Simulation summary

| crystal | space group | system | functional | result | experimental value |
|---|---|---|---|---|---|
| monoclinic Ge3 Ni3 Pt1 Si1 | No. 6 | -3% biaxial strain in the (001) plane, other dimensions held | MACE-MPA-0 (machine-learned potential) | energy relative to the unstrained cell 29.23 meV/atom; mean in-plane stress, positive in tension -12.07 GPa | - |
| monoclinic Ge4 Se1 Sn1 Te4 | No. 8 | -1% biaxial strain in the (100) plane | rVV10 | volume 29.1 Å³/atom | - |
| triclinic Au4 Co1 | No. 2 | - | revPBE | density of states within about 0.4 eV of the Fermi level 0.834 states/eV per atom; largest spin moment on one atom 1.911 μB | - |
| lautite (CuAsS) | - | - | LDA | formation energy -0.24 eV/atom | formation enthalpy -64.11 kJ/mol, or -0.2215 eV/atom (298 K, EMF with Cu+ solid electrolyte) |